Ga2ZnSiO6 (P-6m2, hexagonal) was studied in PBEsol+D3(BJ) (remark: doubtful: it includes the strain energy of another functional's geometry), where its enthalpy of formation equals -1.85 eV per atom.

α-USi2 was studied in PET-OMat-S (machine-learned potential), where its mean atomic volume equals 17.9 Å3/atom. Experimentally, USi2 (I41/amd) has a volume of 18.14 Å³/atom (diffraction).